compound	space group	theory	mean atomic volume [Å³/atom]	experiment
ordered MoSe0.5S1.5	P3m1	HSE06+D3	17.1	-
LaThGe2MoN7	Cmm2	HSE	14.5	-
V2SiO5	P-1	r²SCAN	10.3	-
Cd5Zn22O27	Imm2	PBE0	12.6	-
Zr3NbNi2	Fd-3m	r²SCAN	17.8	-
HoCo3O6	C2/m	r²SCAN	10.6	-
Na3LiBe2F8	C2/m	r²SCAN	10.8	-
ScOs2Sb	Fm-3m	r²SCAN	16.2	-
ZnNiAl4O8	F-43m	r2SCAN+U	9.4	-
Pt2ThSe4	I41/a	r2SCAN+D4	22.9	-
V2O5	C2/m	r2SCAN+U+rVV10	12.4	volume 12.42 Å³/atom (diffraction)
CdGa4ON4	R3m	r2SCANh	12.0	-
HfBeSi	P63/mmc	GGA-PBEsol	13.8	-
Zr4C3	C2/c	r²SCAN	15.0	-
Al4GeTe	P4/nmm	r2SCAN+rVV10	20.1	-
CaSn2Te3	P-3m1	r2SCAN+rVV10	32.2	-
In4S5	I4/m	r²SCAN	22.4	-
Na2PdH2	I4/mmm	r2SCAN+rVV10	13.8	-
NaSrCu2Sb2	P-3m1	r2SCAN+rVV10	24.7	-
SrYTi2O6	Pmn21	r²SCAN	11.7	-
Si2Te3	C2	r²SCAN	34.5	-
Fe9O10	P-1	r2SCAN+U	10.4	-
Ba3Sr2Ge2N6	C2/c	HSE	18.7	-
K2ZnV2O7	P-421m	r2SCAN+U	16.5	-